MnFeTi4O8 (F-43m)
functional: MACE-MPA-0 (machine-learned potential)
volume: 11.7 Å³ per atom

Ga1 In2 O6 Sc1 (R3)
functional: DFT-PBE
remark: doubtful: it includes the strain energy of another functional's geometry
energy of mixing from ScInO3 and GaInO3 in the R-3 structure: 11.42 meV/atom

ordered Mg3As1.5P0.5 (R-3m)
functional: SCAN
theoretical band gap: 1.04 eV

rock-salt BaTe (Fm-3m), (110) surface, 19.7 Å film
functional: DFT-PBEsol
electron affinity: 2.79 eV
observed: BaTe (cubic, Fm-3m): electron affinity 1.43 eV (298 K)

ordered Sc0.5In0.5N (Pmmn)
functional: DFT-PBE
lowest optical phonon at the zone centre (negative if imaginary): 109.0 cm⁻¹

B2 Mo1 (P63/mmc), neutral Mo vacancy, supercell size: 48 atoms
functional: rev-vdW-DF2
density of states within about 0.4 eV of the Fermi level: 0.280 states/eV per atom

B1 P1, Si incorporated on the B sublattice in a sheet, 1 out of 16
functional: DFT-HSE06
theoretical gap between filled and empty levels: 0.958 eV
largest spin moment on one atom: 0.146 μB

Ir1 Pd1 (P4/mmm), (110)-oriented surface, film thickness 5.8 Å
functional: DFT-PBEsol
work function: 5.31 eV

ordered W0.25Mo0.75Te2 (Imm2), neutral W antisite on the Mo site (site 2 of 2), supercell size: 24 atoms
functional: rVV10
mean outward shift of the defect site's first shell of neighbours: 0.002 Å
largest shift of a host atom: 0.007 Å

Nb2 Se3 (P21/m)
functional: DFT-r2SCAN
density of states within about 0.2 eV of the Fermi level: 0.463 states/eV per atom

Pt1 Se6 Sn1 Ti1 (Cm), atomically thin sheet, 3 ML
functional: PBE+D3(BJ)
cleavage energy: 0.53 J/m²

cubic SrF2, S incorporated on the F sublattice, 1 out of 16
functional: DFT-r2SCAN
lattice constant a: 5.913 Å
mean distance from the doped site to its 4 nearest neighbours: 2.724 Å
change in volume per atom: 6.118 %

Fe3 Ni4 Pd4 Pt1 (Pm), Ag incorporated on the Pd sublattice (next to 4 Fe, 2 Ni, 4 Pd and 2 Pt), x_Ag = 25%
functional: DFT-PBE
lattice constant a: 5.451 Å
lattice constant b: 3.626 Å
lattice constant c: 8.597 Å
mean distance from the doped site to its 12 nearest neighbours: 2.737 Å
change in volume per atom: 1.426 %

ZnSnO3 (C2/m), (100) surface, 12.6 Å film
functional: DFT-r2SCAN
theoretical band gap: 1.14 eV
observed: bulk ZnSnO3 (R-3): optical gap 3.7 eV (at an unstated temperature, by optical absorption)

Ba1 Co1 Ge2 Mn1 (Fdd2), (010)-oriented surface, film thickness 10.6 Å
functional: DFT-PBE
remark: doubtful
net moment: 0.52 μB per atom

α-SnS
functional: PET-OMAD-S (machine-learned potential)
volume: 23.2 Å³ per atom
observed: volume 24.19 Å³/atom (diffraction)

C3 Nb1 Ta1 V1 (Imm2), (010)-oriented surface, film thickness 6.6 Å
functional: DFT-PBE
density of states within about 0.2 eV of the Fermi level: 0.503 states/eV per atom

Si3GeSn2 (Imm2)
functional: DFT-r2SCAN
hole mass (harmonic mean over directions): 0.129 m_e

wurtzite GaAs (P63mc), (11-20) surface, 8.1 Å film
functional: HSE06@PBE
ionization potential: 5.53 eV
observed: GaAs (F-43m): ionisation energy 5.56 eV

ordered Cd0.5Hg0.5Te (Cm), neutral Te vacancy (site 6 of 6), supercell size: 36 atoms
functional: DFT-PBEsol
theoretical widest gap near the Fermi level: 0.370 eV
theoretical gap between filled and empty levels: 0.370 eV

Ge3Si3N8 (P-6), neutral N vacancy (next to 3 Ge), 28-atom cell
functional: DFT-PBEsol
net spin moment of the cell: 1 μB
largest spin moment on one atom: 0.084 μB

Ga4TeSe2S (P3m1), Ge substituting for Ga (site 1 of 4), 1 in 16
functional: PBE+D3(BJ)
theoretical gap between filled and empty levels: 0.000 eV

cotunnite-type CaH2 (Pnma), (010) surface, 8.9 Å film
functional: DFT-r2SCAN
surface energy: 0.73 J/m²

ordered NiGe0.5Si0.5 (Pmc21), (010)-oriented surface, film thickness 11.5 Å
functional: DFT-r2SCAN
surface energy: 2.17 J/m²